non-SCC DFTB+LJ (tight binding) gives a sheet of BN [P-6m2] (3 layers) a computed bandgap energy of 3.95 eV. Experimentally, BN (P-6m2) has an optical gap of 5.83 eV (film, 1 layer, UV-vis absorption).
DFT (LDA) gives Ga1 In1 N3 Sc1 [Pm] (remark: doubtful: it includes the strain energy of another functional's geometry) an energy of mixing ΔE$_{mix}$ (reference states: Sc$_{2}$InN$_{3}$ and Ga$_{2}$InN$_{3}$, both in space group P21/m) of 55.19 meV per atom.
DFT (LDA) gives Pt1 Se4 Sn1 [C2/m] a mean density of states in a window of roughly ±0.2 eV centred on E$_{F}$ of 0.156 states/eV per atom.
DFT (LDA) gives neutral As$_{Cu}$ in As1 Cu1 Ge1 [F$\bar{4}$3m] (24-atom supercell, elemental reference states) a defect formation energy of 1.38 eV.
DFT (PBEsol) predicts that C1 N2 Ta3 (010) [Amm2] (film 9.0 angstroms in thickness) has an electron work function of 4.66 eV.
DFT (PBE) gives Ge$_{Si}$ (site 2 of 2) in palladium silicide [P31m] (site fraction 1/9) a mean density of states in a window of roughly ±0.4 eV centred on E$_{F}$ of 0.223 states/eV per atom.
DFT (PBE) predicts that B2 RuTi [Pm-3m] has a mean density of states in a window of roughly ±0.4 eV centred on E$_{F}$ of 0.298 states/eV per atom.
DFT (PBE) gives Si2 Ti1 W1 (010) [P$\bar{6}$m2] (film 8.9 angstroms in thickness) an electron work function of 3.84 eV.
DFT (PBEsol) predicts that Hf1 N4 Ti2 Zr1 [I$\bar{4}$m2] has a unit-cell edge length a of 4.395 Å and a unit-cell parameter c of 8.741 Å.
DFT (PBEsol) predicts that Al3 O6 Sc1 [R3] has a unit-cell edge length a of 4.921 Å, a unit-cell parameter c of 13.22 Å, a ρ$_{calc}$ of 3.986 g cm⁻³, a mean distance to the closest neighbouring atom of 1.888 Å and a mean interatomic distance between aluminum and its 6 nearest neighbouring atoms of 1.930 Å.
DFT (PBE) predicts that neutral V$_{O}$ (site 1 of 3) in ordered Ge$_{0.75}$Si$_{0.25}$O$_{2}$ [Immm] (supercell of 36 atoms) has an average outward displacement of the defect's nearest neighbors of -0.069 Å and a maximum host-atom displacement of 0.107 Å.
PET-OMAD-S (machine-learned potential) predicts that As8 Mo1 Nb1 Ta1 W1 [Cm] has a K$_{0}$ of 139 GPa.
DFT (LDA) predicts that neutral C$_{i}$ in C1 Ge7 [C2/m] (supercell of 32 atoms) has a mean density of states in a window of roughly ±0.4 eV centred on E$_{F}$ of 0.171 states/eV per atom.
PW91 predicts that neutral H$_{i}$ in nickel oxide [R$\bar{3}$m] (supercell of 28 atoms) (remark: doubtful: the moment doesn't fit the electron count, so bands are partly filled on this k-mesh) has a total spin magnetic moment of the cell of 0.812 μ_B and a largest local spin magnetic moment μ$_{spin}$ of 1.347 μ_B.
DFT (PBE) gives a neutral Ta vacancy (site 1 of 2) in MgHfTa2O8 [P2] (24-atom cell) a total spin magnetic moment of the cell of 5.002 μ_B and a largest local spin magnetic moment μ$_{spin}$ of 0.762 μ_B.
DFT (LDA) predicts that Cd12 S1 Se9 Te2 [Cm] (remark: doubtful: it includes the strain energy of another functional's geometry) has an energy of mixing ΔE$_{mix}$ (reference states: Cd$_{4}$Se$_{3}$Te and Cd$_{4}$Se$_{3}$S, both in space group Cm) of -2.654 meV per atom.
MACE-MPA-0 (machine-learned potential) gives Ir1 Ru1 Se4 [P2$_{1}$/c] a v$_{t}$ (polycrystal) of 3.330 km s⁻¹ and a θ$_{D}$ from the mean sound velocity of 417.4 K.
DFT (PBEsol) gives the (100) surface of TaAs [I41md] (5.1 Å film) an electron work function of 4.73 eV.
DFT (PBEsol) gives neutral Ba$_{Sr}$ in Ba1 Mn2 O6 Sr1 [P6$_{3}$/mmc] (40-atom supercell, elemental reference states) (remark: not the ground state) a defect formation energy of 0.18 eV.
rev-vdW-DF2 predicts that a sheet of ordered W$_{0.5}$Mo$_{0.5}$O$_{3}$ [Pm] (2-layer slab) (remark: doubtful) has an ionisation energy of 7.87 eV.
DFT (LDA) gives Al1 Cd2 Ga3 Se8 [C2] (remark: doubtful: it includes the strain energy of another functional's geometry) an energy of mixing ΔE$_{mix}$ (reference states: CdGa$_{2}$Se$_{4}$ and CdAl$_{2}$Se$_{4}$, both in space group I$\bar{4}$) of 0.826 meV per atom.
r2SCAN+rVV10 predicts that a sheet of In4Ga2TeSe5 [Cm] (1 layer) has an ionisation energy of 5.75 eV.
PBE+D3 predicts that neutral V$_{Al}$ (site 2 of 4) in ordered In$_{0.5}$Al$_{0.5}$P [R3m] (supercell of 48 atoms) (remark: doubtful: the moment doesn't fit the electron count, so bands are partly filled on this k-mesh) has a total spin magnetic moment of the cell of 2.122 μ_B and a largest local spin magnetic moment μ$_{spin}$ of 0.461 μ_B.
MACE-MPA-0 (machine-learned potential) predicts that Br2 Cs3 O2 Rb3 [Fmmm] has an atomic volume of 37.1 A^3/atom.
DFT (PBE) predicts that Co3 La1 Ni1 Zn1 [P$\bar{6}$m2] has a mean density of states in a window of roughly ±0.4 eV centred on E$_{F}$ of 1.057 states/eV per atom, a spin polarization ratio near the Fermi energy of -56.36 % and a largest local spin magnetic moment μ$_{spin}$ of 1.242 μ_B.
DFT (PBE) gives a (110) film of indium arsenide (approx. thickness 9 Å, Sb instead of the outermost As) an EA of 3.80 eV.
DFT (PBEsol) gives fluorite-type cobalt disilicide (110) [Fm$\bar{3}$m] (film 3.8 angstroms in thickness) an electron work function of 4.84 eV. In experiments on CoSi2 (Fm-3m), the work function is 4.55 eV (polycrystal).
DFT (r2SCAN) predicts that Nb1 O4 Ti1 [I$\bar{4}$m2] has an atomic volume of 12.4 A^3/atom.
DFT (r2SCAN) predicts that neutral V$_{Mo}$ in molybdenum mononitride [P3m1] (in the molybdenum-rich limit, using a cell of 36 atoms) (remark: doubtful: it includes the strain energy of another functional's geometry) has a defect formation energy of -1.34 eV.
DFT (LDA) gives Ti2AlN [P63/mmc] a mean density of states in a window of roughly ±0.4 eV centred on E$_{F}$ of 0.442 states/eV per atom.
PET-OMat-S (machine-learned potential) gives Ag3 Sb1 [Pmmn] an atomic volume of 19.8 A^3/atom. In the lab, it shows a volume of 19.03 Å³/atom (diffraction).
DFT (LDA) predicts that tantalum tetratelluride [P4/mcc] has an E$_{f}$ of -0.24 eV/atom.